First-principles data

When trigonal Zr2TiRh9 (P-3m1, trigonal) is calculated with GGA-PBEsol (remark: without LO-TO splitting), the highest optical phonon frequency at Γ is 242 cm-1. We ran SevenNet-0 (machine-learned potential) on hexagonal Ba3B2Sn3O12 (P-62m, hexagonal) (remark: without LO-TO splitting) and found that its highest optical phonon frequency at Γ is 1297 cm-1. We ran GGA-PBEsol on cubic Gd3ScO (Pm-3m, cubic) (remark: not the ground state) and found that its unit-cell parameter a is 4.827 Å, its crystal density is 7.866 g/cm³ and its mean nearest-neighbour (NN) spacing is 2.613 Å. When trigonal GaAl2N3 (P3m1, trigonal) (under biaxial strain of -2% in the (0001) plane) is calculated with DD-r2SCANH, the calculated bandgap is 4.9 eV. Experimentally, GaAl2N3 (alloy, P63mc) has a band gap of 4.87 eV (film, optical transmittance and reflectance). When orthorhombic TaWZr2C4 (Pmm2, orthorhombic) is calculated with rev-vdW-DF2, the formation energy per atom is -0.2 eV atom⁻¹. When Nb2Mn (I4/mcm) is calculated with MACE-MPA-0 (machine-learned potential), the VRH shear modulus G is 39.56 GPa, the E_Hill is 110.3 GPa, the elastic stiffness c11 is 244.8 GPa, the elastic stiffness c12 is 137.4 GPa, the elastic stiffness c13 is 151.1 GPa and the elastic stiffness c33 is 199.3 GPa. When monoclinic Sc2AlN3 (P2/m, monoclinic) is calculated with GGA-PBEsol, the unit-cell parameter a is 5.349 Å, the b-axis lattice constant is 3.078 Å, the length of lattice vector c is 7.538 Å, the crystal density is 4.252 g/cm³, the mean nearest-neighbour (NN) spacing is 2.141 Å and the β angle of the conventional unit cell is 90.32 degrees. When orthorhombic HfMoSi (Ima2, orthorhombic) is calculated with OFR2, the formation energy per atom is -0.5 eV atom⁻¹. We ran MACE-MPA-0 (machine-learned potential) on monoclinic Cs2Zn2AsP (C2/m, monoclinic) and found that its average volume per atom is 31 Å3/atom. When trigonal Mg2Al2Se3Te2 (P-3m1, trigonal) is calculated with TASK, the calculated bandgap is 3.1 eV. When monoclinic TiZrSnS6 (Cm, monoclinic) is calculated with HSE06+D3(BJ) (remark: doubtful: the cell and its end members may not have kept one structure), the energy of mixing ΔE_mix (reference states: TiSn2S6 and TiZr2S6, both in space group C2/m) is 14.80 meV per atom. When MgCdHg2S4 (I-42m) is calculated with HSE, the average volume per atom is 25 Å3/atom.